First-principles data

[hybrid DFT (HSE06)] RbKGe2H6 [Pm]: bulk elastic modulus = 11 GPa
[optB86b-vdW+SOC] UCo4In [F-43m]: magnetization M = 0.06 Bohr magnetons per atom
[SevenNet-0 (machine-learned potential)] Ba2SrO3 [C2/m], ordered, space group C2: volume per atom = 20.5 Å³/atom
[hybrid DFT (HSE06)] V2Ta4C3N3 [P3m1], on the lattice of V2W4C3N3: theoretical band gap E_g = 0.00 eV
[rev-vdW-DF2] Hf4Mo [Fmmm] (remark: doubtful: it includes the strain energy of another functional's geometry): energy relative to the R-3m phase = 97.63 meV atom⁻¹
[DFT (LDA)] LaYO3 [P-6m2]: volume per atom = 19.8 Å³/atom
[DFT-PBEsol] Mn2O3 [R-3]: magnetization M = 0.00 Bohr magnetons per atom
[DFT (r2SCAN)] CdSe [P42/mnm], +4.5% biaxial strain in the (100) plane: theoretical band gap E_g = 0.93 eV; vs experiment: unstrained CdSe (hexagonal (α)): band gap 1.7 eV (direct)
[DFT-PBEsol] MgAl2PbO6 [R3]: bulk elastic modulus = 176 GPa
[PBEsol+SOC] NdScOS2 [P4/nmm]: theoretical band gap E_g = 0.00 eV
[hybrid DFT (HSE06)] GeO2 [Pnma]: theoretical band gap E_g = 4.48 eV; vs experiment: GeO2 (rutile, P42/mnm): band gap 4.68 eV (10 K, optical absorption)
[DFT (LDA)] Mg5Ag6Pb [Immm] (remark: doubtful: it includes the strain energy of another functional's geometry): E_f = -0.19 eV per atom
[PET-OMat-S (machine-learned potential)] IrPd5Si3 [I-4m2]: wavenumber of the lowest-lying optical phonon at the Brillouin zone centre (negative if imaginary) = 77.34 cm-1
[DFT-PBEsol] IrCo4Ni [P3m1]: volume per atom = 11.3 Å³/atom
[MS-PBEl] Co3Cu5 [P4mm]: theoretical band gap E_g = 0.00 eV
[LDA+SOC] Sr2ZrPt3Sb4 [P-4m2], (001) in-plane biaxial strain of -2.4%: DOS near E_F (about ±0.2 eV) = 0.464 states/eV per atom, average in-plane normal stress (+ tensile, − compressive) = -2.374 GPa
[DFT (r2SCAN)] CoPd2Cu3Sn6 [P3m1]: ρ = 8.658 g/cm³, ⟨d_NN⟩ = 2.624 Å, lattice parameter a = 4.059 Å, unit cell dimension c = 15.79 Å, mean distance between the palladium site and the 8 closest atoms = 2.722 Å
[hybrid DFT (HSE06)] Pt3Al [Pm-3m], +1% biaxial strain in the (111) plane: DOS near E_F (about ±0.2 eV) = 0.506 states/eV per atom, average Fermi velocity = 5.328 10⁵ m/s
[optPBE-vdW] MnFe3Co2Ni2 [Amm2], under 15 GPa pressure: DOS near E_F (about ±0.2 eV) = 1.162 states/eV per atom, DOS spin polarization near E_F = 24.23 %, maximum atom-resolved spin moment = 2.057 μ_B
[DFT-PBEsol] Fe3Co4Ni5 [Pmm2], +1.5% (001) biaxial strain, out-of-plane dimension fixed: ⟨d_NN⟩ = 2.469 Å, minimum distance from Fe to its nearest neighbors = 2.459 Å, largest Fe–ligand distance in the first coordination shell = 2.505 Å
[DFT (LDA)] Al4SiO8 [C2/m] (remark: doubtful: it includes the strain energy of another functional's geometry): E_f = -3.36 eV per atom
[r2SCAN+D3(BJ)-ATM+SOC] Hf2ZnAl [Pmmm]: DOS near E_F (about ±0.2 eV) = 0.660 states/eV per atom, average Fermi velocity = 3.522 10⁵ m/s
[DFT (LDA)] Bi4As2S3 [P-3m1] (remark: doubtful: the gap is so narrow that the bands may be inverted): hole effective mass m_h* harmonically averaged over directions = 0.122 m_e
[PET-MAD-S 1.6 (machine-learned potential)] Mg4Hg2STe5 [P3m1], under 1 GPa pressure: volume per atom = 25.4 Å³/atom